Computed values

Crystal & Space group & System & Theory & Remark & Result & measured \\
\hline
GeBi$_2$Te$_4$ & R3m, No. 160 & - & r²SCAN+rVV10 & - & directional harmonic mean hole mass ⟨1/m$_h$*⟩⁻¹ 0.434 m0 & - \\
Ga$_6$P$_3$Sb$_2$As & C2, No. 5 & - & PET-OMat-S+D3(BJ) (machine-learned potential) & - & formation energy from the elements -0.23 eV per atom & - \\
α-GeSe & - & two-dimensional crystal, 2 layers & PBE0@PBE & - & IP 5.12 eV & GeSe (orthorhombic layered, Pnma): ionisation energy 5.48 eV (XPS) \\
CdSc2Se4 & P-42m & - & LDA & - & mean atomic volume 27.1 Å³ per atom & - \\
ordered Ta$_{0.75}$Nb$_{0.25}$ & Fm$\bar{3}$m, No. 225 & - & r²SCAN & - & density of states within about 0.4 eV of the Fermi energy 1.259 states/eV per atom & - \\
Ti2N2ClBr & R3m & neutral N-on-Cl antisite, 24-atom cell, from the pure elements & PET-OMat-S+D3(BJ) (machine-learned potential) & - & E$_{form}$ 4.86 eV & - \\
Na$_2$MgSn & P6$_3$/mmc, No. 194 & (10$\bar{1}$0) face, 4.3 Å film & GGA-PBEsol & - & E$_{vac}$ − E$_{CBM}$ 2.58 eV & - \\
C38-type MnAlGe & - & - & GGA-PBE & - & density of states within about 0.2 eV of the Fermi energy 0.504 states/eV per atom; spin polarization near E$_F$ -39.92 %; largest atomic spin magnetic moment 1.793 μ_B & ordered moment 1.4 μB (powder, for Mn, neutron diffraction) \\
Sr$_2$Si & Pnma, No. 62 & (010) face, 10.2 Å film & RPBE & - & E$_{vac}$ − E$_{CBM}$ 1.00 eV & - \\
LiScTe$_4$ & P2$_1$/c, No. 14 & - & PET-OMAD-S (machine-learned potential) & without LO-TO splitting & ω$_{max}$(Γ) 287 cm-1 & - \\
Cu6ZnGe & P-6m2 & neutral Cu vacancy (site 2 of 2), 24-atom cell & GGA-PBEsol & - & density of states within about 0.4 eV of the Fermi energy 0.320 states/eV per atom & - \\
fcc Ac & - & - & LDA & - & density of states within about 0.4 eV of the Fermi energy 1.577 states/eV per atom & - \\
TiNbO4 & I-4m2 & (100) surface, 3.9 Å film & GGA-PBE & - & surface energy 0.48 J m-2 & - \\
ordered GaSe$_{0.625}$S$_{0.375}$ & P3m1, No. 156 & neutral vacant gallium site (site 1 of 8), 48-atom cell, from the pure elements & r²SCAN+D3(BJ) & - & E$_{form}$ 3.63 eV & - \\
Li & Fm-3m & (001) surface, 15.1 Å film & WC & - & theoretical E$_{gap}$ 0.00 eV & bulk Li (bcc, Im-3m): band gap 0 eV (a metal, no gap) \\
fluorite-type CoSi$_2$ & - & (110) face, 3.8 Å film & GGA-PBE & - & density of states within about 0.2 eV of the Fermi energy 0.653 states/eV per atom & - \\
Pr2TiAlO6 & R-3 & - & r²SCAN+rVV10 & doubtful: the cell isn't fully relaxed & net spin moment 0.50 μ_B/atom & - \\
Nb$_2$C & P$\bar{3}$m1, No. 164 & - & r²SCAN & - & density of states within about 0.4 eV of the Fermi energy 0.412 states/eV per atom & - \\
TaC & P63mc & (11-20) surface, 8.6 Å film & GGA-PBEsol & doubtful: the average over energy may be far from the value at the Fermi level itself, and can even change the other way & density of states within about 0.2 eV of the Fermi energy 0.474 states/eV per atom & - \\
M'-type YTaO$_4$ & - & (010) face, 11.1 Å film & HSE06@PBE & - & theoretical E$_{gap}$ 6.09 eV & YTaO4 (P2/c): optical gap 5.1 eV (at an unstated temperature, from absorption and luminescence, on a powder) \\
ordered Sc$_{0.8}$In$_{0.2}$N & C2/m, No. 12 & (100) face, 18.4 Å film & B3LYP+D3(BJ) & - & E$_{vac}$ − E$_{CBM}$ 2.97 eV & - \\
VMoN$_2$ & P$\bar{3}$m1, No. 164 & (10$\bar{1}$0) face, 4.8 Å film & GGA-PBE & - & work function φ 4.58 eV & - \\
1T-HfSe$_2$ & P$\bar{3}$m1, No. 164 & two-dimensional crystal, 3 layers & MS2 & - & IP 5.70 eV & - \\
ZrSn$_3$Se$_8$ & P$\bar{3}$m1, No. 164 & two-dimensional crystal, 2 layers & LAK & - & directional harmonic mean hole mass ⟨1/m$_h$*⟩⁻¹ 0.514 m0 & - \\